DFT results

We ran DFT (PBEsol) on orthorhombic TaZrYN4 (Pnma, No. 62) and found that its bulk modulus is 153 GPa. We ran r²SCAN+U on hexagonal MnDyO3 (P63cm, No. 185) and found that its bulk modulus is 169 GPa. Experiment gives MnDyO3 (orthorhombic distorted perovskite, Pnma) a bulk modulus of 192 GPa (powder, 298 K, Birch-Murnaghan fit, synchrotron high-pressure XRD). We ran r2SCAN meta-GGA on orthorhombic Ni3CuO6 (Cmmm, No. 65) and found that its bulk modulus is 222 GPa. When PdPtZn2 (P4/mmm) is calculated with r2SCAN meta-GGA, the bulk modulus is 179 GPa. We ran r²SCAN+U on monoclinic Ag2BiNi2V2O12As (Cc, No. 9) and found that its bulk modulus is 106 GPa. We ran r²SCAN+rVV10 on MgIrSbS3 (P21) and found that its bulk modulus is 103 GPa. When C14 Laves phase Tc2Zr is calculated with r2SCAN meta-GGA, the bulk modulus is 228 GPa. We ran r²SCAN+rVV10 on CsInI2 (Pnma) and found that its bulk modulus is 12 GPa. We ran r2SCAN meta-GGA on P-AuBr and found that its bulk modulus is 11 GPa. When Co2Si-type Sr2Ge is calculated with r2SCAN meta-GGA, the bulk modulus is 30 GPa. When rhombohedral Ti3FeBiBa3O12 (R3m, No. 160) is calculated with r²SCAN+U, the bulk modulus is 114 GPa. We ran DFT (PBEsol) on rhombohedral Ga3Cd14Y2 (R-3m, No. 166) and found that its bulk modulus is 66 GPa. We ran r2SCAN meta-GGA on BiSbTeSe2 (R3m) and found that its bulk modulus is 22 GPa. In experiments on BiSbTeSe2 (alloy, R-3m), the bulk modulus is 46.5 GPa (high-pressure X-ray diffraction). When tetragonal Be4P2S (I-4m2, No. 119) is calculated with r²SCAN+rVV10, the bulk modulus is 98 GPa. We ran r2SCAN meta-GGA on monoclinic Mo2MgO7 (P21, No. 4) and found that its bulk modulus is 24 GPa. We ran r2SCAN meta-GGA on In7GeO12 (R-3) and found that its bulk modulus is 167 GPa.